Crystal  Symmetry  System  Functional  Remark  Result  lab value
monoclinic ordered Hf0.5Zr0.5SSe  Pm  -  vdW-DF3-opt2  -  computed smallest direct gap 0.761 eV  -
rhombohedral ordered Cd0.2Hg0.8Se0.4Te0.6  R3m  (11-20) slab, 4.5 Å slab  HSE12s  -  computed smallest direct gap 2.021 eV  -
CaCO3-IIIb  -  -  r²SCAN  -  computed smallest direct gap 5.656 eV  -
ScTlGeCl6  -  (11-20)-oriented film, thickness ≈ 10 Å, indices referred to the ordered cell, Br substituted for the outermost Cl  N12-SX  -  computed smallest direct gap 4.163 eV  -
trigonal PbI2  P3m1  two-dimensional structure, number of layers: 2  HSE12  -  computed smallest direct gap 3.459 eV  PbI2 (R-3m): band gap 2.8 eV (film, 2 layers, scanning tunnelling spectroscopy)
monoclinic In2HfSe3  P21/m  two-dimensional structure, layer count 1  HISS+SOC  -  computed smallest direct gap 1.250 eV  -
monoclinic Rb2CaSn2Se4  C2/m  (010) slab, 8.3 Å slab  HSE06  -  computed smallest direct gap 1.804 eV  -
orthorhombic SrThBr6  Pmma  two-dimensional structure, number of layers: 2  HISS  -  computed smallest direct gap 4.280 eV; hole mass (harmonic mean over directions) 1.027 m_e  -
orthorhombic Zn2AlNO2  Cmc21  (100) slab, 14.2 Å slab  N12-SX  -  computed smallest direct gap 3.583 eV  -
rhombohedral YAlCO  R-3m  -  HSE06  -  computed smallest direct gap 1.968 eV  -
orthorhombic NaLiTe  Pnma  (010) slab, 9.1 Å slab  GW (G0W0 from PBEsol)  -  computed smallest direct gap 3.680 eV  -
rhombohedral ordered Ga0.4Al0.6P  R3m  -  HSE06  -  computed smallest direct gap 2.979 eV  -
trigonal GaTeSiAs  P3m1  two-dimensional structure, number of layers: 3  vdW-DF-C09  doubtful  computed smallest direct gap 0.507 eV  -
CaSn2S5  Pmmn  sheet, 1 layer  HISS  -  computed smallest direct gap 2.893 eV; hole mass (harmonic mean over directions) 0.634 m_e  -
AsSe2  C2/m  sheet, 1 layer  HSE06+D3  -  computed smallest direct gap 2.168 eV  -
hexagonal LaSF  P-6m2  (11-20) slab, 8.2 Å slab  HSE12s  -  computed smallest direct gap 2.994 eV  bulk LaSF (P4/nmm): band gap 2.71 eV (powder, diffuse reflectance)
monoclinic Sr2In2O5  C2/m  (100) slab, 4.8 Å slab  GW (G0W0 from PBE)  -  computed smallest direct gap 3.374 eV  -
trigonal SrOs2O6  P-31m  (10-11) slab, 6.8 Å slab  HISS+SOC  -  computed smallest direct gap 0.998 eV  -
monoclinic InGaBP3  Cm  -  HSE06  -  computed smallest direct gap 1.432 eV  -
tetragonal ordered Cd0.4Zn0.6S0.8Se0.2  I-4m2  (100) slab, 7.9 Å slab  HSE06  -  computed smallest direct gap 2.925 eV  -
rhombohedral ordered Hg0.75Zn0.25Te  R3m  -  HSE06  -  computed smallest direct gap 0.274 eV  -
tetragonal SrAuP  I41md  (100) slab, 4.3 Å slab  rev-vdW-DF2  -  computed smallest direct gap 0.463 eV  -
orthorhombic CsRbPdS2  Imm2  -  HSE06  -  computed smallest direct gap 2.724 eV  -
PtSnS  Pca21  (100) surface, 6.1 Å film  HSE12  -  computed smallest direct gap 2.054 eV  -
AcLaS4  Cm  (010) surface, 12.9 Å film  v2-sregTM  -  computed smallest direct gap 2.069 eV  -
monoclinic ordered Sb2SSe0.5Te1.5  Cm  -  HSE06+D3(BJ)  -  computed smallest direct gap 0.764 eV; hole mass (harmonic mean over directions) 0.612 m_e  -
Cd2ZnSe3  Cmc21  (110) surface, 12.3 Å film  HSE06  -  computed smallest direct gap 2.342 eV  bulk Cd2ZnSe3 (alloy, P63mc): band gap 1.99 eV (295 K, photoluminescence)
orthorhombic InTaO4  Cmmm  (100) slab, 16.9 Å slab  HSE06  -  computed smallest direct gap 1.984 eV  -
monoclinic Rb2ZnAsH  P21/m  -  HSE06  -  computed smallest direct gap 2.317 eV  -
monoclinic Pb4O2SBr2  C2/m  (010) slab, 4.1 Å slab  HISS  -  computed smallest direct gap 3.429 eV  -
Na3H2I  -  (100)-oriented film, ca. 9 Å thick, in the ordered crystal's own setting  HSE06  -  computed smallest direct gap 4.429 eV  -
CuIrS2  -  (11-20)-oriented film, thickness ≈ 14 Å, indices referred to the ordered cell, Rh substituted for the outermost Ir  r²SCAN  -  computed smallest direct gap 0.431 eV  -